DFT results

[r²SCAN+U] tetragonal RaCuFeCmO5 (P4mm): volume = 14 Å³/atom
[r2SCAN] Li2CeHfSe4 (P2/m): volume = 23 Å³/atom
[r2SCAN] monoclinic PdAgP2O7 (C2): volume = 12 Å³/atom
[r2SCAN] tetragonal MgRbCsF4 (I4mm): volume = 17 Å³/atom
[r2SCAN] ScIrSi3 (I4mm): volume = 16 Å³/atom
[r2SCAN] orthorhombic Pt2Rh3Y8 (Cmmm): volume = 25 Å³/atom
[r²SCAN+rVV10] RbHgIrCl6 (P312): volume = 29 Å³/atom
[r²SCAN+U] triclinic Mn7SbP12O48 (P1): volume = 12 Å³/atom
[r²SCAN+rVV10] triclinic Fe(C3H6O)2(SCN)2 (P-1): volume = 11 Å³/atom; vs expt.: volume 11.61 Å³/atom (100 K, diffraction)
[r2SCAN] rhombohedral PaLi2SbO6 (R-3): volume = 12 Å³/atom
[r²SCAN+rVV10] rhombohedral AuAg8Te6 (R-3): volume = 24 Å³/atom
[r2SCAN] monoclinic ZnAu3Ti (C2/m): volume = 17 Å³/atom